Simulation summary

According to DFT-PBEsol, Zr3Pd2NiAl3 (P-62m) (-0.5% uniaxial strain along [11-20]) has a volume of 16.7 Å³/atom.
According to rev-vdW-DF2, thallium nickel rhodium chloride (TlNiRhCl<sub>6</sub>) (P-31m, no. 162) has a volume of 25.5 Å³/atom.
At the MACE-MPA-0 (machine-learned potential) level, RuCu<sub>3</sub>Al<sub>8</sub> intermetallic (C222, no. 21) ((010) in-plane biaxial strain of +3.6%) shows a volume of 15.8 Å³/atom.
At the DFT-r2SCAN level, LaCoZn intermetallic (P-62m, no. 189) shows a volume of 19.0 Å³/atom.
According to GFN1-xTB (tight binding), ordered Hf<sub>0.25</sub>Zr<sub>0.25</sub>Ti<sub>0.5</sub>SSe (C2/m, no. 12) (under 2 GPa) (remark: doubtful: it relaxed to a cell whose proportions differ from the given one's by over 8%) has a volume of 19.8 Å³/atom.
According to DFT-r2SCAN, TaMoAsBi (Imm2, no. 44) has a volume of 21.6 Å³/atom.
According to r2SCAN+D3(BJ), C12H8O4S4 (C2221) (-1.2% biaxial strain in the (001) plane) has a volume of 10.5 Å³/atom. As measured, unstrained C12H8O4S4 (C2221) has a volume of 11.22 Å³/atom (293 K, diffraction).
At the OFR2 level, Ga7AlN4P4 (P3m1) shows a volume of 15.5 Å³/atom.